## titanium(IV) oxide(B) (C2/m, monoclinic)
GFN1-xTB (tight binding) results
atomic volume: 11 Å³/atom
experiment: TiO2 (P42/mnm): volume 10.39 Å³/atom (diffraction)

## SnGe₂SiO₈ (Imm2, orthorhombic)
MACE-MPA-0 (machine-learned potential) results
enthalpy of formation: -2.0 eV atom⁻¹

## WNb (Pm3̄m, cubic), P = 8 GPa
DFT (PBEsol) results
DOS within ~0.2 eV of EF: 0.532 states/eV per atom
average Fermi velocity: 8.901 10⁵ m/s

## HfZr₃O₈ (Pmm2, orthorhombic)
DFT (PBE) results
theoretical band gap: 4.1 eV

## barium monoselenide (P6₃/mmc, hexagonal), P = 0.5 GPa, initial structure: wurtzite
PET-OMat-S (machine-learned potential) results
compression modulus: 29 GPa
experiment: BaSe (Fm-3m): bulk modulus 43 GPa (high-pressure x-ray diffraction)

## In₄Ga₂As₃Sb₃ (Amm2, orthorhombic)
PBE+D4 results
atomic volume: 24 Å³/atom

## LiAg₂Al (Fm3̄m, cubic)
rSCAN results
DOS within ~0.2 eV of EF: 0.260 states/eV per atom
average Fermi velocity: 12.71 10⁵ m/s

## arsenic (P4/mmm, tetragonal)
r²SCAN+D3(BJ) results
atomic volume: 19 Å³/atom
experiment: As (R-3m): volume 21.53 Å³/atom (diffraction)

## Ag₅PS₄Cl₂ (Amm2, orthorhombic), [001] axis strained uniaxially by +3%
DFT (PBEsol) results
cell parameter a: 7.226 Å
length of lattice vector b: 10.99 Å
lattice parameter c: 6.251 Å
calculated density: 5.145 g/cm^3
avg. NN distance rNN: 2.319 Å
minimum first-shell distance around Ag: 2.455 Å
experiment: Ag5PS4Cl2 (Amm2): a = 7.409, b = 11.143, c = 6.258 Å (diffraction, on the paper's own axes)

## L12 Au₃Pd (Pm3̄m, cubic)
DFT (PBEsol) results
calculated density: 17.45 g/cm^3
avg. NN distance rNN: 2.863 Å
cell parameter a: 4.048 Å
mean Pd-site bond distance (CN = 12): 2.863 Å

## gadolinium dodecaboride (Fm3̄m, cubic), [110] axis strained uniaxially by -1%
MACE-MPA-0 (machine-learned potential) results
strain-induced change in total energy: 0.917 meV atom⁻¹
stress along the uniaxial loading direction (positive for tension): -3.596 GPa

## Zr₂HfTaGe₄ (Pmmm, orthorhombic), -0.5% (010) biaxial strain
DFT (PBE) results
atomic volume: 18 Å³/atom

## MoSSe, 2D sheet
PBE0@PBE results
remark: doubtful
ionisation energy: 6.6 eV

## Ge₂BiSbTe₅ (R3m, rhombohedral)
PET-OMat-S (machine-learned potential) results
remark: doubtful: it includes the strain energy of another functional's geometry
enthalpy of formation: -0.1 eV atom⁻¹

## SnSiS (P4/nmm), at 6 GPa
DFT (PBEsol) results
DOS within ~0.2 eV of EF: 0.226 states/eV per atom

## B₂NAs (P6̄m2, hexagonal)
PET-OMat-S (machine-learned potential) results
remark: doubtful: it includes the strain energy of another functional's geometry
enthalpy of formation: 0.7 eV atom⁻¹

## BaSrHf2O6 (Fm-3m)
DFT (PBE) results
electron effective mass: 0.46 m₀

## double perovskite Ba₂ScSbO₆
DFT (PBE) results
enthalpy of formation: -2.7 eV atom⁻¹

## In₂Ga₄ScAlSe₁₂ (P1, triclinic)
AM05 results
electron effective mass: 0.18 m₀

## Cd2ZnCl6 (P-3m1)
PBE+D4 results
theoretical band gap: 3.7 eV

## YMn₃Nb₃Ge₆ (P6mm, hexagonal), -1.6% (0001) biaxial strain
DFT (PBEsol) results
DOS within ~0.4 eV of EF: 0.502 states/eV per atom
spin polarization around the Fermi energy: 14.58 %
maximum site-projected spin moment: 1.983 μ_B
strain-induced change in total energy: 7.823 meV atom⁻¹
avg. in-plane stress (+ = tension): -5.027 GPa

## Bi₂OTe₂ (P4/nmm, tetragonal)
PET-OMat-S+D3(BJ) (machine-learned potential) results
stiffness matrix element C11: 83.40 GPa
stiffness matrix element C12: 50.97 GPa
stiffness matrix element C13: 46.22 GPa
stiffness matrix element C33: 58.72 GPa
stiffness matrix element C44: -0.17 GPa

## SnGeN₂ (Ima2, orthorhombic)
PET-OMat-S (machine-learned potential) results
atomic volume: 14 Å³/atom

## Mo₄IrPt₂Ag (Pmm2, orthorhombic), +1.5% (001) biaxial strain
DFT (PBE) results
atomic volume: 16 Å³/atom

## Zr2TaNbS4Se4, sheet, +1.5% biaxial strain in its plane
DFT-LDA results
remark: doubtful
work function Φ: 5.5 eV

## MoTa₃Co₈ (P3m1, trigonal)
MACE-MPA-0 (machine-learned potential) results
stiffness matrix element C44: 67.12 GPa

## CdCl2 (R-3m), -0.75% biaxial strain in the (0001) plane
rev-vdW-DF2 results
remark: without LO-TO splitting
highest Γ-point phonon frequency: 225 1/cm

## rhombohedral barium metatitanate (R3m, rhombohedral), +2.4% (0001) biaxial strain
rigid-ion Morse (force field) results
remark: doubtful
atomic volume: 13 Å³/atom
experiment: unstrained BaTiO3 (R3m): volume 12.83 Å³/atom (diffraction)

## Ga₂B₂N₃As (Pmm2, orthorhombic), P = 2 GPa
HSE06@PBE results
theoretical direct band gap: 1.530 eV

## Fe3Co3Pt2 (Pmmm), +1.5% uniaxial strain along [100]
MACE-MPA-0 (machine-learned potential) results
atomic volume: 13 Å³/atom

## Pb₂CdSn₂Te₅ (P4mm, tetragonal)
DFT-LDA results
remark: doubtful
DOS within ~0.2 eV of EF: 0.306 states/eV per atom

## SnGeSi₂O₈ (C2, monoclinic), -1.5% (001) biaxial strain
PET-MAD-S 1.6 (machine-learned potential) results
strain-induced change in total energy: 0.870 meV atom⁻¹
avg. in-plane stress (+ = tension): -0.597 GPa